First-principles data

HSE06 run on rock-salt PbTe in Fm-3m, (001) surface plane, 9.7 Å slab finished: electron affinity (EA) = 3.5 eV [experimental value: PbTe (Fm-3m): electron affinity = 4.6 eV (photoemission)]
GGA-PBEsol run on Hf2N6W3Zr in P-6, neutral W antisite on the Hf site (site 2 of 2), 36-atom cell, μi = μi(pure element) finished: ΔEf = 4.0 eV
r²SCAN run on ZrSiSe in P4/nmm, (100) surface, 5.4 Å film finished: mean NN distance = 2.655 Å, distance between the top and bottom atomic planes of the slab = 3.804 Å, shortest nearest-neighbor distance = 2.508 Å
GGA-PBEsol run on CNNb2 in Imm2, (100) surface plane, 4.5 Å slab finished: density of states within about 0.2 eV of the Fermi energy = 0.801 states/eV per atom
GGA-PBE run on CN2Ta3 in Amm2, (010) surface plane, 9.2 Å slab (remark: doubtful: it includes the strain energy of another functional's geometry) finished: specific surface energy = 3.3 J m-2
r²SCAN run on GeO4Si in Cmmm finished: theoretical VBM–CBM gap = 3.7 eV
r²SCAN run on rutile F2Mg, substitutional S on the F site, 1 out of 16 finished: net spin magnetic moment per cell = 1 Bohr magnetons, maximum local spin moment = 0.532 Bohr magnetons
rev-vdW-DF2 run on H2NiO2 in P-3m1 finished: cell length a = 3.143 Å, unit-cell edge length c = 4.445 Å, crystallographic density Dx = 4.049 g cm⁻³, mean NN distance = 1.198 Å, mean layer spacing = 4.445 Å [experimental value: a = 3.126, c = 4.593 Å (deuterated, Ni(OD)2, neutron powder diffraction), density = 3.97 g/cm³ (β)]
GGA-PBE run on Ge3Si in P3m1, (11-20) surface plane, 6.0-Å-thick slab passivated with hydrogen finished: distance between the slab's top and bottom atomic planes, not counting H = 3.979 Å, closest contact distance among atoms other than hydrogen = 2.413 Å
r²SCAN run on InGa3Al2P2As4 in P1, neutral Al vacancy (site 1 of 4), 24-atom cell (remark: doubtful: the moment doesn't fit the electron count, so bands are partly filled on this k-mesh) finished: net spin magnetic moment per cell = 0.711 Bohr magnetons, maximum local spin moment = 0.120 Bohr magnetons
GGA-PBEsol run on AlI3O9 in P6_3 finished: electron band mass = 0.67 m0
r²SCAN run on Ru3IrO8 in P2/m finished: density of states within about 0.4 eV of the Fermi energy = 0.511 states/eV per atom